DFT results

monoclinic Ta₂MoCO₂ (Pm, No. 6) / r2SCAN+D3(BJ) / formation energy -1.20 eV atom⁻¹
CaNbB4 (P6/mmm) / WC / formation energy -0.59 eV atom⁻¹
orthorhombic TiSi₄C₅ (Imm2, No. 44) / GGA-PBEsol / formation energy -0.17 eV atom⁻¹
orthorhombic NbMoW (Imma, No. 74) / HSE06 / formation energy 0.11 eV atom⁻¹
MoSi2-type Ti₂Zn / MS0 / formation energy -0.21 eV atom⁻¹
rhombohedral IrB₄ (R-3m, No. 166) / GGA-PBEsol / formation energy 0.05 eV atom⁻¹
rhombohedral EuAg₄Sb₂ (R-3m, No. 166) / MACE-MPA-0 (machine-learned potential) / formation energy -0.32 eV atom⁻¹
tetragonal Sr₂CaRuO₆ (I4/m, No. 87) / HSE06 / formation energy -2.16 eV atom⁻¹
rhombohedral YC₆ (R-3m, No. 166) / HSE06 / formation energy -0.06 eV atom⁻¹
Zr4NiCo (I422) / r2SCAN+rVV10 / formation energy -0.24 eV atom⁻¹
orthorhombic Ca₂PbSb₂ (Immm, No. 71) / BEEF-vdW / formation energy -0.63 eV atom⁻¹
monoclinic Nb₁₀GaGe (C2/m, No. 12) / HSE06 / formation energy -0.21 eV atom⁻¹
tetragonal NbFe₂ (I4/mmm, No. 139) / GGA-PBEsol / formation energy -0.03 eV atom⁻¹; vs experiment: NbFe2 (C14 Laves (MgZn2 type), P63/mmc): formation enthalpy -40.8 kJ/mol (drop solution calorimetry)
delafossite CuScO₂ (R-3m, No. 166) / RPA@r2SCAN / formation energy -2.64 eV atom⁻¹
rhombohedral ZrTiCSe (R3m, No. 160) / PET-OMat-S (machine-learned potential) / formation energy -1.13 eV atom⁻¹
Ba3InO (Pm-3m) / HSE06 (remark: doubtful: it includes the strain energy of another functional's geometry) / formation energy -1.26 eV atom⁻¹